Computed values

Calculations on CsAsH₂ [Cm] with DFT-HSE06 yield a volume per atom of 28 Å³ per atom.

With DFT-r2SCAN, we obtain for Ti2VSi6 [C222] a volume per atom of 13 Å³ per atom.

With DFT-PBEsol, we obtain for Y₂HfN₃ [I4/mmm] a volume per atom of 13 Å³ per atom.

With PET-OMAD-S (machine-learned potential), we obtain for Pd₇Cu₄Ga [P-3m1] a volume per atom of 13 Å³ per atom.

With DFT-PBEsol, we obtain for Y₂SnN [R-3m] a volume per atom of 20 Å³ per atom.

Calculations on AcLaTl₂TeSe₃ [Pm] with DFT-HSE06 yield a volume per atom of 35 Å³ per atom.

With SevenNet-l3i5 (machine-learned potential), we obtain for BaGe₇As₆P₆ [P-1] a volume per atom of 24 Å³ per atom.

With HSE06+D3, we obtain for ZrSnS2Se2 [C2/m] a volume per atom of 25 Å³ per atom.

Calculations on ordered ZrTe₁.₂₅S₀.₇₅ [Cm] with r2SCAN+D3(BJ) yield a volume per atom of 28 Å³ per atom.

With SG4, we obtain for ordered ZnS₀.₅Te₀.₅ [I-42d] a volume per atom of 23 Å³ per atom.

Calculations on Hf2TaNbCr2N6 [C2] with DFT-HSE06 (remark: doubtful) yield a volume per atom of 11 Å³ per atom.

With DFT-r2SCAN, we obtain for HfTiCu₃ [P4/nmm] a volume per atom of 15 Å³ per atom.

With DFT-r2SCAN, we obtain for SrPdPb3 [Fmm2] a volume per atom of 29 Å³ per atom.

With PET-OMat-S (machine-learned potential), we obtain for Fe3CoPdNi3 [Pmm2] a volume per atom of 12 Å³ per atom.

With DFT-r2SCAN, we obtain for SrNa₂Se₂ [P-3m1] a volume per atom of 28 Å³ per atom.

Calculations on Ag₂Ga₂GeO₆ [C2/m] with WC yield a volume per atom of 13 Å³ per atom.

With DFT-PBEsol, we obtain for Ga₂STe₂ [Imm2] a volume per atom of 28 Å³ per atom.

With MS-PBEl, we obtain for ordered In₀.₂₅Al₀.₇₅P₀.₅As₀.₅ [Amm2] a volume per atom of 23 Å³ per atom.

With DFT-PBEsol, we obtain for RuPt4NiSi4 [Pm] a volume per atom of 14 Å³ per atom.

With MACE-MPA-0 (machine-learned potential), we obtain for TiCo₂NiSi₂ [Pmn2₁] a volume per atom of 12 Å³ per atom.

With DFT-PBEsol, we obtain for CuPdCo₈Ni [Cm] a volume per atom of 11 Å³ per atom.

Calculations on Pt₆Al₅In₃Si [R3] with MACE-MPA-0 (machine-learned potential) yield a volume per atom of 17 Å³ per atom.

Calculations on SnZrS₃ [Pnma] with DFT-r2SCAN yield a volume per atom of 25 Å³ per atom. Experiment gives it a volume of 23.63 Å³/atom (295 K, diffraction).

Calculations on RhPt₃Pd₃ [R-3] with DFT-r2SCAN yield a volume per atom of 15 Å³ per atom.

Calculations on In₃Al₂N₂P₃ [Imm2] with DFT-r2SCAN yield a volume per atom of 19 Å³ per atom.

With PET-OMAD-S (machine-learned potential), we obtain for La4TeSe2S5 [P1] a volume per atom of 25 Å³ per atom.

With PET-OMat-S+D3(BJ) (machine-learned potential), we obtain for chalcopyrite MgGeSb₂ a volume per atom of 31 Å³ per atom.

With DFT-PBEsol, we obtain for δ-AuSn a volume per atom of 23 Å³ per atom. As measured, it has a volume of 22.35 Å³/atom (diffraction).

With EAM (force field), we obtain for NiCu₃Al [Cm] a volume per atom of 13 Å³ per atom.

With PET-MAD-S 1.6 (machine-learned potential), we obtain for In6Ga2Te6SeS [P1] a volume per atom of 28 Å³ per atom.

With vdW-DF-C09, we obtain for ordered Sr₀.₅Ca₀.₅PdGa₂Si [C2] a volume per atom of 19 Å³ per atom.

With DFT-r2SCAN, we obtain for BaPtIn₃ [P4/nmm] a volume per atom of 27 Å³ per atom.